ZrNiSi2 (space group Pmn21, no. 31), under biaxial strain of -0.75% in the (100) plane
functional: DFT-PBEsol
calculated E_gap: 0.00 eV

LiInO2 (lithium indium oxide) (space group I41/amd, no. 141), under biaxial strain of -3.6% in the (001) plane
functional: HSE06@PBE
calculated direct band gap: 4.159 eV

ordered Ge0.125Si0.875 (space group Cm, no. 8), under biaxial strain of +3.6% in the (001) plane
functional: DFT-PBEsol
strain energy Es: 28.55 meV per atom
average in-plane stress (tensile positive): 5.930 GPa

LiTaO3 (space group P4/mbm)
functional: HSEsol
calculated E_gap: 3.71 eV
experiment: LiTaO3 (R3c): band gap 4.7 eV

rock-salt BaS (space group Fm-3m), +1% uniaxial strain along [110]
functional: DFT-PBEsol
V/N: 32.1 Å^3/atom
experiment: unstrained BaS (Fm-3m): volume 32.58 Å³/atom (diffraction)

AlSb (aluminum antimonide) (space group F-43m, no. 216)
functional: DFT-PBE
one-third of the trace of the high-frequency dielectric tensor: 11.73
experiment: electronic permittivity 10.2 (cubic)

MgZn5Se6 (space group Pmm2, no. 25)
functional: HSE06@PBE
calculated E_gap: 2.51 eV

hexagonal magnesium diboride
functional: PET-OMAD-S (machine-learned potential)
E_f: -0.14 eV/atom
experiment: formation enthalpy -13.3 kcal/mol (298 K)